Computed values

| Compound | Symmetry | System | expt. | Method | Result |
|---|---|---|---|---|---|
| monoclinic La2ZnFeO6 | C2/m | - | - | r2SCAN meta-GGA | magnetic moment 0.00 μB/atom |
| BaMg6Zn2 | P2/m | - | - | r2SCAN, from the optical spectrum | free-carrier plasma frequency ωp 4.88 eV |
| α-zinc pyrovanadate | - | - | - | DD-r2SCANH with spin-orbit coupling | DD-r2SCANH minimum direct gap minus fundamental gap 0.13 eV |
| Ti4V3 | R-3m | (10-17) surface | - | DFT (PBEsol) | E_surf 2.07 J/m^2 |
| orthorhombic PtAg3 | Pmmm | - | - | r2SCAN meta-GGA | mean atomic volume 16.6 Å³ per atom |
| orthorhombic InGaS3 | Cmc21 | - | InGaS3 (P61): band gap 2.73 eV (imaging spectroscopic ellipsometry) | HSE06+D3 | calculated Eg^dir 3.00 eV; calculated band gap with SOC 2.85 eV; density 4.34 g/cm³; energy above the lowest-energy combination of other phases -10 meV atom⁻¹ |
| monoclinic Al4SnO8 | C2/m | - | - | HSE06 hybrid DFT | calculated bandgap 5.53 eV |
| tetragonal ordered AgIn0.5Ga0.5Te2 | I-4 | - | - | r2SCAN meta-GGA | ΔHf -0.36 eV per atom |
| monoclinic ordered Zr0.5Ti2.5N2 | C2/m | - | - | r2SCAN meta-GGA | modulus of elasticity in shear 120.3 GPa; Young's modulus E 304 GPa |
| tetragonal C5N4 | I-4 | temperature: 1200 | - | r2SCAN meta-GGA | lattice thermal conductivity along [001] at 1200 K obtained by solving the BTE with r2SCAN force constants 56.03 W m⁻¹ K⁻¹ |
| tetragonal ordered Hf0.8Ti0.2C | I4/m | - | - | the bands' velocities (r2SCAN, with PBEsol's spin-orbit correction) | Drude plasma frequency from r2SCAN, SOC-corrected where applicable 3.35 eV |
| monoclinic AlNbO4 (aluminum niobate) | Cm | - | - | r2SCAN meta-GGA | density 4.24 g/cm³; cohesive energy per atom 6.51 eV per atom |
| Ca2ScNbO6 | P21/c | - | - | r2SCAN meta-GGA | ΔHf -3.42 eV per atom |
| rhombohedral Y2N | R-3m | - | - | rev-vdW-DF2 | ΔHf -1.22 eV per atom |
| triclinic CaMn4O8 | P-1 | - | - | r2SCAN+U | calculated bandgap 1.11 eV |
| tetragonal Ba3SiO5 (tribarium silicate) | I4/mcm | - | - | G₀W₀@r2SCAN, before the exciton | calculated fundamental gap from G0W0 without electron–hole interaction 5.76 eV |